Computed values

Task: estimate the r2SCAN+rVV10 result for K$_{3}$BiS$_{3}$ (P2$_{1}$3).
Answer: V/N 29.4 A^3/atom
As measured, it has a volume of 30.13 Å³/atom (298 K, diffraction).

Task: estimate the DFT (r2SCAN) result for V5Pd51In8 (I4mm) (remark: the magnetic order is undecided).
Answer: largest local moment 1.82 Bohr magnetons, net magnetization 0.02 T, absolute spin polarisation at the Fermi level 0.00 % and ferromagnetic stabilization energy relative to the lowest competing magnetic order -16.1 meV per magnetic atom

Q: What does DFT (r2SCAN) give for CuMgBeAlS$_{4}$ (P2$_{1}$)?
A: The ρ$_{calc}$ is 2.86 g/cm^3, the energy relative to competing phases is 42 meV atom⁻¹ and the crystal binding energy relative to isolated atoms is 4.27 eV atom⁻¹.

Task: estimate the r2SCAN+rVV10 result for YInS$_{2}$ (C2).
Answer: magnetic moment 0.00 μB/atom

Task: estimate the rev-vdW-DF2 result for MgTe (magnesium telluride) (Pnma).
Answer: magnetic moment 0.00 μB/atom

Task: estimate the DFT (r2SCAN) result for Cu$_{3}$GaAl$_{10}$O$_{18}$ (C2/m).
Answer: V/N 9.8 A^3/atom

Q: What does DFT (r2SCAN) give for PmNiSi2 (Cmcm)?
A: The V/N is 16.9 A^3/atom.

Q: What does r2SCAN+rVV10 give for Ir$_{2}$Si$_{3}$S$_{3}$ (R-3)?
A: The bulk elastic modulus is 152 GPa.

Task: estimate the r2SCAN+rVV10 result for BiZn$_{3}$O$_{3}$F$_{5}$ (P2/m).
Answer: V/N 11.9 A^3/atom

Task: estimate the DFT (r2SCAN) result for Pa$_{2}$Ni$_{9}$P (P-6m2).
Answer: ρ$_{calc}$ 10.73 g/cm^3, energy relative to competing phases 63 meV atom⁻¹, crystal binding energy relative to isolated atoms 5.27 eV atom⁻¹ and Fermi-level density of states 0.62 per eV per atom

Task: estimate the r2SCAN+rVV10 result for the (001) surface of Sc5Te6Se2 (C2/m).
Answer: surface energy per unit area 0.14 J/m2

Task: estimate the r2SCAN+rVV10 result for NiNbO$_{3}$ (P-1).
Answer: V/N 10.7 A^3/atom

Task: estimate the hybrid DFT (HSE06) result for Ni$_{2}$MnO$_{3}$ (Fm-3m) (remark: the magnetic order is undecided).
Answer: largest local moment 4.23 Bohr magnetons, net magnetization 0.60 T and ferromagnetic stabilization energy relative to the lowest competing magnetic order -61 meV per magnetic atom

Q: What does DFT (r2SCAN) give for BiAlWO$_{6}$ (P2$_{1}$/c)?
A: The magnetic moment is 0.00 μB/atom.

Q: What does DFT (r2SCAN) give for the (0001) face of Ti$_{3}$C (P-6m2)?
A: The surface energy per unit area is 1.65 J/m2.

Task: estimate the DFT (r2SCAN) result for Fe$_{5}$Te$_{4}$ (P4mm).
Answer: modulus of rigidity (G) 24 GPa and Young's modulus 59 GPa

Q: What does DFT (r2SCAN) give for Ag14Hg6TcSi7O28 (C2)?
A: The ρ$_{calc}$ is 7.26 g/cm^3, the energy relative to competing phases is 143 meV atom⁻¹, the crystal binding energy relative to isolated atoms is 4.13 eV atom⁻¹ and the Fermi-level density of states is 0.05 per eV per atom.

Q: What does DFT (r2SCAN) give for the (11-21) face of ω-hafnium metal?
A: The work function Φ is 3.46 eV.
As measured, Hf (hcp, P63/mmc) has a work function of 3.9 eV (photoemission).

Task: estimate the r2SCAN+rVV10 result for Mg$_{2}$HfSn$_{2}$Se$_{8}$ (P4$_{3}$).
Answer: formation energy from the elements -0.90 eV atom⁻¹

Q: What does DFT (r2SCAN) give for tetragonal trinickel phosphide?
A: The magnetic moment is 0.00 μB/atom.

Q: What does DFT (r2SCAN) give for LiSr4SiS4 (Pban)?
A: The theoretical band gap E$_{g}$ is 1.24 eV.

Q: What does DFT (r2SCAN) give for the (001) face of Y$_{2}$Zn$_{4}$HfO$_{4}$S$_{5}$ (P-4m2) (remark: may be polar)?
A: The surface energy per unit area is 2.56 J/m2.

Q: What does DFT (r2SCAN) give for KHf7NbC2N8 (Pm)?
A: The magnetic moment is 0.00 μB/atom.

Q: What does DFT (r2SCAN) give for the (111) face of InTaO$_{3}$ (Fd-3m)?
A: The surface energy per unit area is 1.03 J/m2.